First-principles data

## marcasite iron ditelluride
r²SCAN+D3 results
lattice constant a: 5.214 Å
lattice constant b: 6.209 Å
lattice constant c: 3.856 Å
expt.: a = 5.26 Å (ε, oP6, on the paper's own axes)

## CsTmZnTe3 in Cmcm, orthorhombic
revPBE+D3 results
lattice constant a: 4.301 Å
lattice constant b: 16.730 Å
lattice constant c: 11.411 Å
expt.: a = 4.347, b = 16.712, c = 11.516 Å (153 K, diffraction, on the paper's own axes)

## A15 Cr3Ir
hybrid DFT (HSE06) results
lattice constant a: 4.867 Å
expt.: a = 4.678 Å (A15)

## Na2B8O13 in P21/c
hybrid DFT (HSE06) results
lattice constant a: 8.542 Å
lattice constant b: 17.918 Å
lattice constant c: 6.564 Å
cell angle β: 94.44 degrees